First-principles data

Q: What does r2SCAN give for LiGa2Al (space group P4/mmm)?
A: The cell volume per atom is 15.7 Å3/atom.

Q: What does r2SCAN give for MnCo3 (space group Fm-3m)?
A: The cell volume per atom is 11.5 Å3/atom.

Q: What does HSE06 give for Ca3Al2Si2Te2 (space group R-3m, #166)?
A: The cell volume per atom is 25.8 Å3/atom.

Q: What does HSE06 give for HgCd3InTe5I (space group R3c, #161)?
A: The cell volume per atom is 36.7 Å3/atom.

Task: estimate the r2SCAN+rVV10 result for Nd8Th (space group I4/mmm, #139).
Answer: cell volume per atom 34.4 Å3/atom

Task: estimate the r2SCAN result for MoTc2Si (space group Ama2, #40).
Answer: cell volume per atom 14.0 Å3/atom

Q: What does r2SCAN give for NiSi (space group Pmmn)?
A: The cell volume per atom is 11.3 Å3/atom.
Experimentally, NiSi (Pnma) has a volume of 12.09 Å³/atom (diffraction).

Task: estimate the r2SCAN result for Ge2Te3 (space group R-3m, #166).
Answer: cell volume per atom 28.6 Å3/atom

Task: estimate the r2SCAN result for LiMgTi2NbC2O3 (space group R3m, #160).
Answer: cell volume per atom 10.0 Å3/atom

Task: estimate the r2SCAN result for K5Te (space group Pmmn, #59).
Answer: cell volume per atom 61.6 Å3/atom

Q: What does r2SCAN+rVV10 give for HfSnSe4 (space group P2/c)?
A: The cell volume per atom is 26.2 Å3/atom.

Task: estimate the r2SCAN+rVV10 result for Y5SnS4 (space group I4/m).
Answer: cell volume per atom 22.8 Å3/atom

Q: What does r2SCAN+rVV10 give for Cs2Hg2ZnTe4 (space group Ibam)?
A: The cell volume per atom is 36.6 Å3/atom.

Task: estimate the r2SCAN+U result for UWO6 (space group P4, #75).
Answer: cell volume per atom 15.7 Å3/atom

Task: estimate the r2SCAN+rVV10 result for LaOSe (space group P-3m1, #164).
Answer: cell volume per atom 22.6 Å3/atom

Task: estimate the r2SCAN result for Li2YZr2N4 (space group R-3m, #166).
Answer: cell volume per atom 11.5 Å3/atom

Task: estimate the r2SCAN result for AgCu2Cd2V3O12 (space group I41/a).
Answer: cell volume per atom 11.8 Å3/atom

Q: What does r2SCAN give for LiTiWCo2As3 (space group P3m1, #156)?
A: The cell volume per atom is 16.2 Å3/atom.

Q: What does r2SCAN give for LiAl3GeSb2 (space group Imm2, #44)?
A: The cell volume per atom is 24.4 Å3/atom.

Task: estimate the r2SCAN+U result for NbVO4 (space group I41md, #109).
Answer: cell volume per atom 11.1 Å3/atom

Q: What does r2SCAN give for CaPtRh2O6 (space group Cmmm, #65)?
A: The cell volume per atom is 11.6 Å3/atom.

Task: estimate the r2SCAN result for FeCo4Al (space group C2/m, #12).
Answer: cell volume per atom 11.4 Å3/atom

Task: estimate the r2SCAN+rVV10 result for ScIn5O8 (space group R-3m, #166).
Answer: cell volume per atom 13.7 Å3/atom

Task: estimate the r2SCAN result for Rb2KAg9Au6 (space group P6/mmm).
Answer: cell volume per atom 22.2 Å3/atom

Task: estimate the optB86b-vdW result for 1T-TaSe2.
Answer: cell volume per atom 21.8 Å3/atom
Experiment gives TaSe2 (P63/mmc) a volume of 21.67 Å³/atom (diffraction).

Task: estimate the r2SCAN+rVV10 result for Ga2GeAs2 (space group Imm2).
Answer: cell volume per atom 22.6 Å3/atom

Task: estimate the r2SCAN result for CuCdBeGaTe4 (space group I-4).
Answer: cell volume per atom 27.8 Å3/atom

Task: estimate the r2SCAN result for Mg5Zn(NO3)(OH)7F4 (space group P21, #4).
Answer: cell volume per atom 9.7 Å3/atom

Q: What does r2SCAN+U give for Cr2TiV2O10 (space group P-1)?
A: The cell volume per atom is 11.7 Å3/atom.

Task: estimate the PBEsol result for Ba2LaAs2Cl (space group P-3m1).
Answer: cell volume per atom 32.6 Å3/atom

Task: estimate the r2SCAN result for SrMgZn2O4 (space group Cm, #8).
Answer: cell volume per atom 13.7 Å3/atom

Q: What does r2SCAN give for MnBeB3 (space group P21/m, #11)?
A: The cell volume per atom is 7.6 Å3/atom.